Computed values

| Crystal | Symmetry | Case | Functional | Remark | Result | experiment |
|---|---|---|---|---|---|---|
| ZnPd3Al2 | P4/mmm | - | HSE06 | - | lowest zone-centre optic mode frequency (negative when imaginary) 86.85 1/cm | - |
| NiTa3 | P4/mmm | - | HSE06 | - | average volume per atom 16.2 Å3/atom | - |
| MnCoO3 | R3 | using the CoNbO3 cell parameters | rVV10+U | - | magnetization M 0.60 Bohr magnetons per atom | unstrained MnCoO3 (ilmenite, R-3): saturation moment per atom 0.144 μB (extrapolated to 0 K and infinite field) |
| V4C3O | Cmmm | - | GFN1-xTB (tight binding) | - | lowest zone-centre optic mode frequency (negative when imaginary) 153.3 1/cm | - |
| SnInF5 | Immm | -1.5% biaxial strain parallel to (001) | PBEsol | without LO-TO splitting | highest Γ-point phonon frequency 558 1/cm | - |
| GaBa2SbO6 | Fm-3m | - | HSE06 | - | Poisson's ratio (Voigt–Reuss–Hill average) 0.265; longitudinal sound speed in the polycrystalline material 6.220 km/s; transverse elastic wave velocity in the polycrystal 3.518 km/s; ΘD (elastic) 495.4 K | - |
| GaAgZn2Sr | I4mm | using the SrZn2InGa cell parameters | r2SCAN | - | nearest-neighbor distance averaged over all atoms 2.773 Å; average Ag-site bond length (5 nearest neighbors) 2.713 Å | - |
| CdTe | P6_3/mmc | - | PBEsol | - | ΘD (elastic) 139.1 K | CdTe (cubic, F-43m): Debye temperature 160 K |
| MnFe2In | Fm-3m | - | PBEsol | - | average DOS within approximately ±0.2 eV of the Fermi level 0.752 states/eV per atom; ⟨vF⟩ 1.585 10⁵ m/s; spin polarization P close to the Fermi level 82.24 %; maximum site-projected spin moment 2.772 Bohr magnetons | - |
| ordered Sr0.75Ca0.25F2 | I4/mmm | - | r2SCAN+D3(BJ)-ATM | - | calculated lowest direct bandgap 7.675 eV | - |
| Ga4InN3As2 | R3m | - | PBEsol | - | lowest zone-centre optic mode frequency (negative when imaginary) 37.98 1/cm | - |
| MnCa2O3 | P-3m1 | - | rigid-ion Morse (force field) | - | elastic stiffness constant C44 82.63 GPa; Poisson's ratio (Voigt–Reuss–Hill average) 0.274; longitudinal sound speed in the polycrystalline material 7.225 km/s; transverse elastic wave velocity in the polycrystal 4.034 km/s; ΘD (elastic) 572.3 K | - |
| ZnCdMg2O4 | Amm2 | - | r2SCAN | - | lowest zone-centre optic mode frequency (negative when imaginary) 73.38 1/cm; κl,avg (300 K) 18.50 W m-1 K-1; isotopically pure lattice thermal conductivity κ_pure at 300 K, averaged over x, y and z 19.48 W m-1 K-1 | - |
| ordered Sn0.5Si0.125Ge0.375 | Pmm2 | +2.25% [001]/[100] shear strain | r2SCAN | - | calculated band gap Eg 0.00 eV | - |
| Zn3BeSe3Te | R3m | - | r2SCAN+D3(BJ)-ATM | doubtful: it includes the strain energy of another functional's geometry | formation enthalpy -0.70 eV atom⁻¹ | - |
| Ti5WGa2 | I4/mmm | - | r2SCAN | - | density 7.281 g/cm^3; nearest-neighbor distance averaged over all atoms 2.750 Å; a-axis length 4.604 Å; unit-cell edge length c 12.11 Å; average Ga-site bond length (14 nearest neighbors) 2.942 Å | - |
| CuNb2CS2 | P3m1 | - | r2SCAN | - | average DOS within approximately ±0.2 eV of the Fermi level 0.247 states/eV per atom; polarization-averaged intraband plasma energy 3.781 eV; bare in-plane plasma frequency ωp,ab 4.508 eV; c-axis unscreened plasma energy 1.500 eV; ⟨ρλ⟩ (orientational average) 20.22 10⁻¹⁶ Ω m²; resistivity–mean free path product in the basal plane 14.39 10⁻¹⁶ Ω m² | - |
| GaIn2AsSb2 | P3m1 | +1.5% biaxial strain parallel to (0001) | SevenNet-0+D3(BJ) (machine-learned potential) | - | average volume per atom 31.1 Å3/atom | - |
| ScGe2TaO6 | Amm2 | - | r2SCAN | - | transverse elastic wave velocity in the polycrystal 2.577 km/s; ΘD (elastic) 362.3 K | - |
| Al3As3Si3Se2S | P31m | - | rVV10 | - | average volume per atom 24.2 Å3/atom | - |
| PdCs2F6 | P-3m1 | - | HLE16 | - | orientationally averaged electronic relative permittivity εr,∞ 2.294; long-wavelength refractive index n∞ averaged over polarisation directions 1.514; birefringence Δn (ne − no) -0.034 | - |
| ZrScBa2O6 | Fm-3m | - | TM | - | average volume per atom 14.8 Å3/atom | - |
| Sn3GaC3N | Pm | - | r2SCAN | without LO-TO splitting | highest Γ-point phonon frequency 700 1/cm | - |
| Sn2PbZnP3Sb | P1 | -0.5% biaxial strain parallel to (100) | mBJ | - | calculated lowest direct bandgap 1.047 eV | - |
| HfAl2N | Immm | - | r2SCAN+D3(BJ) | - | average DOS within approximately ±0.2 eV of the Fermi level 0.223 states/eV per atom; ⟨vF⟩ 6.621 10⁵ m/s | - |
| PtHf2S4Se2 | P3m1 | - | PET-OMat-S+D3(BJ) (machine-learned potential) | - | average volume per atom 21.2 Å3/atom | - |
| YTaN2O | Ima2 | - | MACE-MPA-0 (machine-learned potential) | - | arithmetic mean of the Voigt and Reuss shear moduli 101.9 GPa; E_Hill 259.5 GPa; Poisson's ratio (Voigt–Reuss–Hill average) 0.274; longitudinal sound speed in the polycrystalline material 6.317 km/s; transverse elastic wave velocity in the polycrystal 3.527 km/s; ΘD (elastic) 500.7 K | - |
| Pt2VSe4Te2 | C2/m | - | r2SCAN+rVV10 | without LO-TO splitting | highest Γ-point phonon frequency 261 1/cm | - |
| monoclinic BaCO3 | P21/m | - | r2SCAN | without LO-TO splitting | highest Γ-point phonon frequency 1442 1/cm | BaCO3 (Pnma): highest zone-centre phonon 1520 cm⁻¹ (unpolarised Raman) |
| Sc2N | P-3m1 | using the Sc2O cell parameters | LAK | - | average DOS within approximately ±0.2 eV of the Fermi level 0.861 states/eV per atom; ⟨vF⟩ 2.556 10⁵ m/s | - |
| Zn3NiMg4 | P4/mmm | - | SevenNet-l3i5 (machine-learned potential) | doubtful: it relaxed to a cell whose proportions differ from the given one's by over 8% | lowest zone-centre optic mode frequency (negative when imaginary) 56.19 1/cm | - |
| Ag2GaBSe4 | I-4 | - | r2SCAN+D3(BJ) | - | average volume per atom 21.6 Å3/atom | - |